First-principles data

Task: estimate the r2SCAN result for monoclinic Fe2Ni5 in C2/c (remark: metallic, and in good metals electrons carry most of the heat).
Answer: ratio of bulk modulus to shear modulus 2.53, longitudinal sound velocity vL 5.88 km/s, shear sound velocity 3.00 km/s, mean sound velocity vm 3.36 km/s, Debye temperature 450 K and κph,min 1.3 W/m-K

Task: estimate the r2SCAN+U shifted to the HSE06 gap result for monoclinic Mn5Si2O10 in P21/c.
Answer: long-wavelength index of refraction 1.93, clamped-ion dielectric permittivity ε(∞) 3.72, index of refraction at 589 nm 2.01, Δn(λ → ∞) 0.073, birefringence (λ = 589 nm) 0.077 and Abbe coefficient 10

Q: What does r2SCAN give for tetragonal NbFe2Pd9 in P4/mmm?
A: The G is 80.7 GPa, the modulus of elasticity is 212 GPa, the ν is 0.32, the mass density is 10.9 g/cc, the incompressibility K is 192 GPa and the elastic anisotropy (universal index) is 0.69.

Task: estimate the r2SCAN result for trigonal TiCo3Ga2 in P-3m1.
Answer: bulk elastic modulus 176 GPa

Q: What does r2SCAN+U give for CsLuFeO3 in Cmcm?
A: The Cs 5p orbital occupancy per atom is 5.9, the cesium 5p band centre (filled states only, valence band top at zero) is -9.09 eV, the Lu 5d orbital occupancy per atom is 1.3, the lutetium 5d band centre (filled states only, valence band top at zero) is -4.12 eV, the Lu 4f orbital occupancy per atom is 14 and the lutetium 4f band centre (filled states only, valence band top at zero) is -3.57 eV.

Task: estimate the r2SCAN result for cubic Sr12Cu6In in Im-3.
Answer: reflectance at 450 nm 47 %, reflectance at 550 nm 59 %, reflectance at 633 nm 57 % and reflectance at 650 nm 54 %

Task: estimate the r2SCAN result for hexagonal TaMnP in P-62m.
Answer: ε″ (interband, 0.5 eV) 77, ε″ (interband, 0.75 eV) 50, ε″ (interband, 1 eV) 42, ε″ (interband, 1.25 eV) 35, ε″ (interband, 1.5 eV) 31 and ε″ (interband, 2 eV) 25

Task: estimate the r2SCAN result for monoclinic VNi2Ir8 in C2/m.
Answer: reflectance at 450 nm 71 %, reflectance at 550 nm 73 %, reflectance at 633 nm 74 % and reflectance at 650 nm 74 %

Q: What does HSE06 give for monoclinic Au6Zn5Sn in P2/m?
A: The theoretical Eg is 0.00 eV.

Q: What does r2SCAN give for orthorhombic LiCuPuSe3 in Cmcm?
A: The average partial charge on lithium by Bader partitioning is 0.92 e, the average partial charge on copper by Bader partitioning is 0.31 e, the average partial charge on plutonium by Bader partitioning is 1.77 e and the average partial charge on selenium by Bader partitioning is -1.00 e.

Q: What does r2SCAN+U give for orthorhombic RbPuVF6 in Imma?
A: The mean Bader atomic volume of rubidium is 27.0 Å^3, the mean Bader atomic volume of plutonium is 18.1 Å^3, the mean Bader atomic volume of vanadium is 11.3 Å^3 and the mean Bader atomic volume of fluorine is 15.3 Å^3.

Q: What does r2SCAN give for rhombohedral CuIn4SnS8 in R3m?
A: The centre of gravity of the occupied Sn 5s states with respect to the Fermi energy is -7.05 eV, the Sn 5p orbital occupancy per atom is 1.8, the S 3p orbital occupancy per atom is 4.7 and the centre of gravity of the occupied S 3p states with respect to the Fermi energy is -4.12 eV.

Q: What does r2SCAN give for rhombohedral Zr2AgZn16 in R3m?
A: The unscreened free-carrier plasma energy ħω_p is 3.89 eV, the ħω of the lowest plasmon is 13.22 eV, the solar absorptance at zero transmittance is 42 %, the visible light transmittance of a 10 nm film is 20 %, the spectral width of the hyperbolic regime is 0.00 eV and the average interband contribution to Im(ε) in the 800–2500 nm range is 38.

Task: estimate the r2SCAN+rVV10 result for rhombohedral HgGeI2 in R3m.
Answer: mean Bader atomic volume of mercury 42.5 Å^3, mean Bader atomic volume of germanium 19.0 Å^3 and mean Bader atomic volume of iodine 40.8 Å^3

Q: What does r2SCAN+rVV10 give for alpha-SnSe in Pnma?
A: The ratio of bulk modulus to shear modulus is 1.56, the longitudinal sound velocity vL is 3.06 km/s, the shear sound velocity is 1.80 km/s, the mean sound velocity vm is 1.99 km/s, the Debye temperature is 197 K and the κph,min is 0.41 W/m-K.
Experimentally, SnSe (Pnma) has a longitudinal speed of sound of 2730 m/s, or 2.73 km/s (ultrasonic pulse echo), a transverse speed of sound of 1250 m/s (ultrasonic pulse echo) and a Debye temperature of 189 K (polycrystal, calorimetric, T^3 term of the low-temperature heat capacity).

Task: estimate the r2SCAN result for triclinic PuRuF6 in P-1.
Answer: absolute local spin moment on Pu including SOC 4.17 μ_B and absolute local spin moment on Ru including SOC 0.57 μ_B

Q: What does r2SCAN+rVV10 give for Cs3Pb2US6 in C2/m?
A: The magnetization is 0.032 T.

Q: What does r2SCAN+U give for trigonal NiPdNpO6 in P-31c?
A: The conduction-band effective mass parallel to the ab plane is 3.9 mₑ and the electron effective mass along c is 5.0 mₑ.

Task: estimate the r2SCAN result for tetragonal ZrCuSi in P4/nmm.
Answer: bulk elastic modulus 154 GPa

Q: What does r2SCAN+rVV10 give for monoclinic Ba4PbTeBr2 in P2/m?
A: The ε1 at 633 nm is 5.0 and the imaginary part of the dielectric function at 633 nm is 4.6.

Q: What does r2SCAN+rVV10 give for monoclinic C8H8N2Br2 in C2/m?
A: The density-of-states mass of conduction electrons is 4.0 mₑ, the CB effective density of states at 300 K is 2e+20 cm⁻³, the energy separation between the two lowest conduction bands is 0.25 eV, the effective hole mass is 8.8 mₑ, the density of states effective mass of holes is 13 mₑ and the effective density of states in the valence band at 300 K is 1.1e+21 cm⁻³.

Q: What does r2SCAN give for Sc2Pt3CuSi4 in P-4m2?
A: The average interband contribution to Im(ε) in the 800–2500 nm range is 26.

Q: What does HSE06 give for orthorhombic CsDy2CuS4 in Cmcm (remark: 4f levels left out)?
A: The theoretical smallest direct gap is 2.03 eV.

Task: estimate the r2SCAN result for rhombohedral Mg4Ag3Bi in R-3m.
Answer: worst-axis ρ0λ 15.3 ×10⁻¹⁶ Ω m²